## ThCr2Si2-type Ir₂YSi₂, neutral v(Y), Y-rich regime
r2SCAN results
ΔEf: 4.28 eV

## ordered Hf₀.₈₇₅Zr₀.₁₂₅O₂ (P1̄, No. 2), v(Zr)
r²SCAN with HSE06 band edges results
remark: further charges may be stable
N_unpaired (q = +1): 1
N_unpaired (q = 0): 0.00
N_unpaired (q = -3): 1
N_unpaired (q = -4): 0.00

## WAl₂O₆ (101) (P4₂/mnm, No. 136), outermost layer O, subsurface Al, O, O and W
r2SCAN results
calculated forbidden gap width at the crystal surface: 2.01 eV

## Zn₀.₅Cd₀.₅Se (P6₃mc, No. 186), random solid solution
HSE06 results
calculated VBM–CBM gap: 1.95 eV
expt.: undoped Cd0.5Zn0.5Se (alloy, F-43m): band gap = 2.1 eV (experimental value quoted from Adachi's 2009 compilation)

## NbHgS₄ (P1̄, No. 2)
r²SCAN+rVV10 results
S–S nearest-neighbor distance: 2.06 Å
shortest Nb–S distance: 2.49 Å
shortest Hg–S distance: 2.98 Å

## CuN₂H₆Br (010) (C2/c, No. 15), outermost layer 2 H, subsurface H₂Br
r²SCAN+rVV10 results
surface energy per unit area: 0.19 J m⁻²

## Pd₄Y₃ (112̄0) (R3̄, No. 148), outermost layer Pd, subsurface Y
r2SCAN results
direction-averaged surface stress (tensile positive): 1.1 N/m

## Mg2NiRh5B2 (P4/mbm), (110) surface, ending in half a plane of Ni over MgRh2
r2SCAN results
surface energy per unit area: 2.04 J m⁻²

## Al₂ZrSc (001) (P4/mmm, No. 123), outermost layer Sc, subsurface Al
r2SCAN results
electron work function: 3.82 eV

## β-Ga₂O₃, Ti(Ga)–S(O) complex
r2SCAN results
remark: S_O–Ti_Ga(+5) may not be converged; S_O(+4) may not be converged; the host may rearrange around S_O(+4)
pair binding energy for S(O)⁴⁺ + Ti(Ga)¹⁺ → (S(O)-Ti(Ga))⁵⁺ (positive = bound): -1.17 eV

## rhabdophane-type LaPO₄ (101̄0), outermost layer 2 O, subsurface LaP, from the bulk band edges
HSE06 results
E_vac − E_CBM: 1.33 eV

## Cu2Hg0.75Co0.25GeS4 (I-42m), random alloy
r2SCAN results
volume: 19.4 A^3/atom

## Cd2Sn2SbP3 (C2), (001) surface, ending in half a plane of Sb over Cd
r²SCAN+rVV10 results
surface energy per unit area: 0.68 J m⁻²

## La3FeSiS7 (P63), (10-11) surface, ending in half a plane of S over LaS
r2SCAN results
electron work function: 4.32 eV

## InPt₂Y₂ (100) (P4/mbm, No. 127), outermost layer In, subsurface Pt and, on the other side, outermost layer Pt, subsurface Y
r2SCAN results
average surface formation energy: 1.29 J m⁻²
isotropic part of the mean tensile surface stress: 0.7 N/m

## rutile SnO₂ (P4₂/mnm, No. 136), v(O)–v(O) complex
PBE0 results
remark: v_O–v_O(+4) may not be converged
charge-state transition level (4+/2+) referenced to the VBM: 1.54 eV

## Mg(OH)F (Pnma), (001) surface, ending in H over half a plane of F, O and 2 Mg, from the bulk band edges
HSE06 results
E_vac − E_CBM: 0.84 eV

## Mn2Ni3Pt3 (Pmmm), (112) surface, ending in Mn2Ni3Pt3 over Mn2Ni3Pt3
r2SCAN results
direction-averaged surface stress (tensile positive): 1.7 N/m

## ZnAlAsSe (R3m), Zn vacancy
r²SCAN with HSE06 band edges results
remark: further charges may be stable
free-to-bound emission linewidth at room temperature (electron capture in charge state -1): 0.40 eV

## Nb₂Rb₃Br₉ (101̄0) (P6₃/mmc, No. 194), outermost layer Br, subsurface a half layer of Rb and 4 Br
r²SCAN+rVV10 results
outward relaxation of surface Br atoms relative to the slab center: 0.00 Å

## Ni₂Ba₂Si (R3̄m, No. 166)
r²SCAN+rVV10 results
magnetization: 0.085 T
spin polarisation P(EF): 13 %

## low quartz (SiO₂), Zr(Si)–Hf(Si) complex
HSE06 results
charge-state transition level (1+/0) referenced to the VBM: 0.67 eV
donor ionization energy (1+/0): 7.11 eV
acceptor ionization energy (0/1-): 7.01 eV
charge-state transition level (0/1-) under the CBM: 0.77 eV

## ZnGaInO₄ (P2/m, No. 10), v(In)–Si(Ga) complex, atomically ordered alloy
PBE0 results
remark: Si_Ga–v_In can rearrange into a lower defect
charge-state transition level (1-/2-) referenced to the VBM: 1.61 eV

## InZnAsTe (R3m, No. 160), Eu(In)
r²SCAN+rVV10 with HSE06 band edges results
remark: further charges may be stable
zero-phonon line (ZPL) for hole capture at q = -1: 0.74 eV
Franck–Condon relaxation energy on hole trapping by the -1 charge state: 0.07 eV
photoluminescence peak energy for radiative recombination of a valence-band hole with the defect in charge state -1: 0.66 eV
luminescence band width at room temperature for capture of a hole by the defect with charge -1: 0.15 eV

## beta-Si₃N₄, Mgᵢ
r²SCAN with HSE06 band edges results
remark: further charges may be stable
N_unpaired (q = +2): 0.00
N_unpaired (q = +1): 1
N_unpaired (q = 0): 0.00

## VInO₄ (Cmcm, No. 63), Cl(O), Wyckoff position 8f (0, 0.25, 0.05)
r²SCAN with HSE06 band edges results
remark: further charges may be stable
zero-phonon line (ZPL) for hole capture at q = 0: 3.07 eV
Franck–Condon relaxation energy on hole trapping by the 0 charge state: 0.95 eV
average phonon energy for hole capture in charge state 0: 72 meV
lower-bound estimate of the Huang–Rhys parameter S for hole trapping in charge state 0: 13.2
classical barrier for nonradiative hole capture in charge state 0: 1.19 eV
photoluminescence peak energy for radiative recombination of a valence-band hole with the defect in charge state 0: 2.12 eV

## 3C-SiC (F4̄3m, No. 216), Ar diffusing interstitially, net charge 0
HSE06 results
Em (3D): 1.71 eV

## LiSr3IrO6 (C2/c), (010) surface, ending in 2 Sr over 2 O, from the bulk band edges
r2SCAN results
VBM depth below vacuum: 2.48 eV

## CaAl2Si2-type Mg₂BaAs₂, Asᵢ
HSE06 results
remark: further charges may be stable
charge-state transition level (3+/2+) referenced to the VBM: 0.33 eV
charge-state transition level (3+/2+) under the CBM: 1.34 eV
charge-state transition level (2+/1+) referenced to the VBM: 0.42 eV
charge-state transition level (2+/1+) under the CBM: 1.25 eV
charge-state transition level (1+/0) referenced to the VBM: 0.99 eV
donor ionization energy (1+/0): 0.68 eV

## GaNH₃F₃ (100) (Aem2, No. 39), outermost layer a half layer of F, subsurface H₂F
r²SCAN+rVV10 results
surface energy per unit area: 0.72 J m⁻²

## CrB-type YGe (Cmcm), dilute B solute on Ge's site
r2SCAN results
remark: with a chemical potential of -0.73 eV for the replaced atom
impurity solution energy relative to its pure element: 1.04 eV

## ordered Hf₀.₅Zr₀.₅O₂ (Pc, No. 7), W(Hf)–F(O) complex, atomically ordered alloy
HSE06 results
remark: some electrons of F_O–W_Hf(-5) may be the host's own; F_O–W_Hf(-5) may not be converged; shallow levels aren't counted
most negative stable charge state: -5 e